Q: What does rev-vdW-DF2 give for VSn2Pt2Te10 (P-3m1)?
A: The density is 7.794 g/cm³, the mean distance to the nearest neighbour is 2.832 Å, the lattice constant a is 4.085 Å, the lattice constant c is 28.82 Å and the mean distance from the Te site to its 3 nearest neighbours is 2.838 Å.

Task: estimate the r²SCAN result for TaRuCu3Pt (Cm) (Cm order with 42% unlike pairs).
Answer: density 13.76 g/cm³, mean distance to the nearest neighbour 2.509 Å, lattice constant a 8.504 Å, lattice constant b 4.750 Å, lattice constant c 8.409 Å and β of the conventional cell 108.4 °

Q: What does r²SCAN give for HfV2C (Cmcm)?
A: The density is 9.646 g/cm³, the mean distance to the nearest neighbour is 2.272 Å, the lattice constant a is 3.166 Å, the lattice constant b is 9.110 Å, the lattice constant c is 6.981 Å and the mean distance from the Hf site to its 15 nearest neighbours is 2.840 Å.

As measured, Li2SnF6 (P-31m) has a = 4.95, c = 4.56 Å (α, Li2ZrF6 type, low-temperature phase).
Q: What does GGA-PBEsol give for lithium hexafluorostannate (P-31m)?
A: The density is 4.221 g/cm³, the mean distance to the nearest neighbour is 1.997 Å, the lattice constant a is 4.954 Å, the lattice constant c is 4.564 Å and the mean distance from the Sn site to its 6 nearest neighbours is 1.994 Å.

Q: What does r²SCAN give for NaCuZrO3 (Cmcm)?
A: The density is 4.465 g/cm³, the mean distance to the nearest neighbour is 2.000 Å, the lattice constant a is 3.328 Å, the lattice constant b is 12.47 Å, the lattice constant c is 8.095 Å and the mean distance from the O site to its first shell of neighbours is 1.958 Å.

Measurements on PbS (cubic, Fm-3m) find a density of 7.5 g/cm³ (299 K).
Q: What does r2SCAN+rVV10 give for PbS (I4/mmm)?
A: The density is 7.558 g/cm³, the mean distance to the nearest neighbour is 2.970 Å, the lattice constant a is 4.201 Å, the lattice constant c is 5.959 Å and the mean distance from the S site to its first shell of neighbours is 2.970 Å.

Q: What does GGA-PBEsol give for Li2MgCdSb2 (P-4m2)?
A: The density is 4.521 g/cm³, the mean distance to the nearest neighbour is 2.861 Å, the lattice constant a is 4.683 Å, the lattice constant c is 6.601 Å and the mean distance from the Sb site to its 8 nearest neighbours is 2.865 Å.

Q: What does r²SCAN give for Sr2CaCoS6 (P21/c)?
A: The density is 3.498 g/cm³, the mean distance to the nearest neighbour is 2.471 Å, the lattice constant a is 5.687 Å, the lattice constant b is 7.417 Å, the lattice constant c is 11.70 Å and the β of the conventional cell is 116.1 °.

Q: What does GGA-PBEsol give for Hf4Ta4MnFe7 (P-43m)?
A: The density is 13.66 g/cm³, the mean distance to the nearest neighbour is 2.645 Å, the lattice constant a is 6.118 Å and the mean distance from the Fe site to its 8 nearest neighbours is 2.649 Å.

Q: What does r²SCAN give for Sr3FeNb2O9 (P-3m1)?
A: The density is 5.591 g/cm³, the mean distance to the nearest neighbour is 2.140 Å, the lattice constant a is 5.659 Å, the lattice constant c is 6.945 Å and the mean distance from the Sr site to its 12 nearest neighbours is 2.832 Å.

Task: estimate the GGA-PBEsol result for ErPSe4 (I41/amd).
Answer: density 5.316 g/cm³, mean distance to the nearest neighbour 2.333 Å, lattice constant a 9.267 Å, lattice constant c 7.481 Å and mean distance from the Se site to its first shell of neighbours 2.231 Å

Task: estimate the HSE06+D3 result for Mg2CdCl6 (C2/m).
Answer: density 2.894 g/cm³, mean distance to the nearest neighbour 2.515 Å, lattice constant a 16.03 Å, lattice constant b 3.702 Å, lattice constant c 7.401 Å and β of the conventional cell 102.4 °

Q: What does HSE give for ScB4Sb5 (I-4)?
A: The density is 5.537 g/cm³, the mean distance to the nearest neighbour is 2.352 Å, the lattice constant a is 8.578 Å, the lattice constant c is 5.682 Å and the mean distance from the Sb site to its first shell of neighbours is 2.316 Å.

Measurements on GeS3 (amorphous) find a density of 2.5 g/cm³.
Task: estimate the r2SCAN+rVV10 result for GeS3 (P21/m).
Answer: density 3.224 g/cm³, mean distance to the nearest neighbour 2.178 Å, lattice constant a 5.373 Å, lattice constant b 3.714 Å, lattice constant c 9.037 Å and β of the conventional cell 105.4 °

Task: estimate the r²SCAN result for Ag2AlSbSe4 (Cmme).
Answer: density 6.384 g/cm³, mean distance to the nearest neighbour 2.667 Å, lattice constant a 7.910 Å, lattice constant b 11.34 Å, lattice constant c 7.890 Å and mean distance from the Al site to its 6 nearest neighbours 2.688 Å

Task: estimate the r²SCAN result for In6BP2Sb5 (R3m).
Answer: density 5.320 g/cm³, mean distance to the nearest neighbour 2.610 Å, lattice constant a 4.425 Å, lattice constant c 75.69 Å and mean distance from the B site to its 4 nearest neighbours 2.436 Å

As measured, BaCdAsF (P4/nmm) has a = 4.401 Å (powder).
Task: estimate the r²SCAN result for BaCdAsF (P4/nmm).
Answer: density 6.083 g/cm³, mean distance to the nearest neighbour 2.721 Å, lattice constant a 4.427 Å, lattice constant c 9.574 Å and mean distance from the As site to its 4 nearest neighbours 2.786 Å

Task: estimate the r²SCAN result for In4Al2P3As3 (P3m1).
Answer: density 4.565 g/cm³, mean distance to the nearest neighbour 2.488 Å, lattice constant a 4.143 Å, lattice constant c 20.33 Å and mean distance from the Al site to its 4 nearest neighbours 2.462 Å

Task: estimate the GGA-PBEsol result for Hg3Sn2Se2Te3 (C2/m).
Answer: density 8.604 g/cm³, mean distance to the nearest neighbour 2.880 Å, lattice constant a 14.02 Å, lattice constant b 4.263 Å, lattice constant c 10.33 Å and β of the conventional cell 120.4 °

Task: estimate the GGA-PBEsol result for AlGa3Si4O14 (P1).
Answer: density 3.931 g/cm³, mean distance to the nearest neighbour 1.661 Å, lattice constant a 5.251 Å, lattice constant b 5.264 Å, lattice constant c 9.426 Å and mean distance from the Si site to its 4 nearest neighbours 1.638 Å

Q: What does GGA-PBEsol give for CuPt4Ag3 (P3m1)?
A: The density is 16.00 g/cm³, the mean distance to the nearest neighbour is 2.710 Å, the lattice constant a is 2.751 Å, the lattice constant c is 18.50 Å and the mean distance from the Cu site to its 12 nearest neighbours is 2.703 Å.

Task: estimate the r²SCAN result for Mo3Al4 (I4/mmm).
Answer: density 6.180 g/cm³, mean distance to the nearest neighbour 2.682 Å, lattice constant a 3.204 Å, lattice constant c 20.72 Å and mean distance from the Mo site to its first shell of neighbours 2.700 Å

Task: estimate the HSE result for trifluoroarsine (P63/mmc).
Answer: density 5.188 g/cm³, mean distance to the nearest neighbour 2.079 Å, lattice constant a 3.892 Å, lattice constant c 6.437 Å and mean distance from the As site to its 11 nearest neighbours 2.369 Å

Q: What does HSE give for InAl2Ga2Sb5 (Cm) (ordered Cm structure)?
A: The density is 5.073 g/cm³, the mean distance to the nearest neighbour is 2.671 Å, the lattice constant a is 7.614 Å, the lattice constant b is 21.98 Å, the lattice constant c is 7.613 Å and the β of the conventional cell is 109.5 °.

Q: What does GGA-PBEsol give for PtZn (Pmmn)?
A: The density is 15.16 g/cm³, the mean distance to the nearest neighbour is 2.607 Å, the lattice constant a is 2.767 Å, the lattice constant b is 3.853 Å, the lattice constant c is 5.352 Å and the mean distance from the Pt site to its 12 nearest neighbours is 2.742 Å.

Task: estimate the GGA-PBEsol result for MgPb2ZnTe4 (R3m).
Answer: density 5.709 g/cm³, mean distance to the nearest neighbour 2.840 Å, lattice constant a 4.460 Å, lattice constant c 102.8 Å and mean distance from the Pb site to its 4 nearest neighbours 3.116 Å

Task: estimate the r²SCAN result for Sc3Ti5P8 (R-3m).
Answer: density 3.888 g/cm³, mean distance to the nearest neighbour 2.527 Å, lattice constant a 7.203 Å, lattice constant c 17.74 Å and mean distance from the P site to its 6 nearest neighbours 2.552 Å

Q: What does r2SCAN+rVV10 give for Mg2MnIBr5 (Cm) (magnetic moments reversed on every other (110) plane)?
A: The density is 4.144 g/cm³ and the mean distance to the nearest neighbour is 2.684 Å.

Q: What does r²SCAN give for FeCo3Pd4Ni6 (Pm)?
A: The density is 9.836 g/cm³, the mean distance to the nearest neighbour is 2.493 Å, the lattice constant a is 4.478 Å, the lattice constant b is 2.614 Å, the lattice constant c is 14.67 Å and the β of the conventional cell is 96.51 °.

Q: What does r²SCAN give for Nb2V2B3 (C2/m)?
A: The density is 6.180 g/cm³, the mean distance to the nearest neighbour is 2.132 Å, the lattice constant a is 10.56 Å, the lattice constant b is 3.179 Å, the lattice constant c is 5.283 Å and the β of the conventional cell is 104.0 °.

Q: What does r²SCAN give for Zn3GeS4 (Pmm2)?
A: The density is 3.841 g/cm³, the mean distance to the nearest neighbour is 2.363 Å, the lattice constant a is 3.834 Å, the lattice constant b is 8.079 Å, the lattice constant c is 5.541 Å and the mean distance from the Zn site to its 4 nearest neighbours is 2.348 Å.

Q: What does GGA-PBEsol give for TiFe2Ga (P4/mmm)?
A: The density is 8.015 g/cm³, the mean distance to the nearest neighbour is 2.491 Å, the lattice constant a is 3.992 Å, the lattice constant c is 2.981 Å and the mean distance from the Ga site to its 8 nearest neighbours is 2.491 Å.